Simulation summary

Sc2YLaO6 [R32, rhombohedral] by DFT-LDA (remark: doubtful: it includes the strain energy of another functional's geometry) -> E_f -3.87 eV/atom
Ge2SnN4 [Cc] by PET-OMat-S (machine-learned potential) (remark: without LO-TO splitting) -> highest-frequency Γ mode without LO–TO splitting 814 1/cm
InPtLi2 [F-43m, cubic] by r²SCAN -> average volume per atom 15.8 Å³/atom
CoAg2Cu [P2/m], -0.8% biaxial strain in the (010) plane by MACE-MPA-0 (machine-learned potential) -> average volume per atom 14.8 Å³/atom
GaInN2 [Cm, monoclinic], uniaxial strain ∥ [001]: +1% by SevenNet-l3i5 (machine-learned potential) -> average volume per atom 13.9 Å³/atom
BaCaAl7Ga [P2], -1% biaxial strain in the (010) plane by GGA-PBE -> ΔE vs. the undeformed cell 1.441 meV per atom, average in-plane normal stress (+ tensile, − compressive) -1.046 GPa
V2PBr [Amm2, orthorhombic] by GGA-PBE -> E_f -0.38 eV/atom
GaSc3N4 [Pmmm, orthorhombic] by r2SCAN+rVV10 -> average volume per atom 10.9 Å³/atom
Pd3Fe [Pm-3m], on the lattice of Co3Fe by PET-OMat-S (machine-learned potential) -> bulk modulus B 661 GPa; vs observed: Pd3Fe (atomically ordered cubic (Cu3Au type), Pm-3m): bulk modulus = 183 GPa (high-pressure powder neutron diffraction)
BiSnMn6 [P-6m2, hexagonal], -2% (11-20) biaxial strain by DFT-LDA -> total magnetic moment per atom 1.39 μB/atom
MgLu2O4 [I4/mmm] by LAK -> calculated electronic band gap 4.05 eV
YNbO4 (yttrium orthoniobate) [P2_1/c, monoclinic], -0.5% (100) biaxial strain by HSE06@PBE -> calculated electronic band gap 4.14 eV; vs observed: unstrained YNbO4 (C2/c): band gap = 4.1 eV (powder, absorption edge and luminescence excitation)